Calculated properties

formula & symmetry & case & method & V/N [Å3/atom] & measured \\
\hline
orthorhombic Si$_5$C$_3$ & Amm2 & pressure: 16 GPa & GFN1-xTB (tight binding) & 12.1 & - \\
hexagonal Al & P6/mmm & - & DFT-LDA & 16.4 & Al (Fm-3m): volume = 16.41 Å³/atom (diffraction) \\
monoclinic NaRbBi$_2$O$_4$ & C2 & - & DFT (PBEsol) & 19.7 & - \\
monoclinic Mg$_3$Hf$_5$ZrN$_3$ & Cm & - & HISS & 17.2 & - \\
orthorhombic Ca$_2$Sn$_3$ & Immm & - & HISS & 29.7 & - \\
tetragonal CaFe$_2$Si$_2$ & I4/mmm & - & DFT (PBEsol) & 14.8 & - \\
orthorhombic FeGa$_2$ & Pmmm & - & DFT (PBEsol) & 14.8 & - \\
rhombohedral RbYSSe & R3m & - & DFT-LDA & 27.0 & - \\
Rb7LiO4 & P-43m & - & MACE-MPA-0 (machine-learned potential) & 25.1 & - \\
HfCaNa2Te4 & P2/m & under 4 GPa pressure & DFT (PBEsol) & 26.7 & - \\
tetragonal BeTe & P4$_2$/mnm & - & DFT (r2SCAN) & 23.8 & - \\
Sc3As2Se & Immm & - & DFT (r2SCAN) & 20.5 & - \\